Crystal & Space group & Theory & Result & observed \\
\hline
magnesium zinc oxide (MgZn$_{3}$O$_{4}$) & #221 & HSE & computed least direct gap 4.29 eV & Mg0.25Zn0.75O (alloy, wurtzite, P63mc): band gap = 3.8 eV (film, 300 K, optical absorption) \\
scheelite holmium orthovanadate & - & r²SCAN & density 6.68 g/cm³; energy above competing phases 22 meV/atom & - \\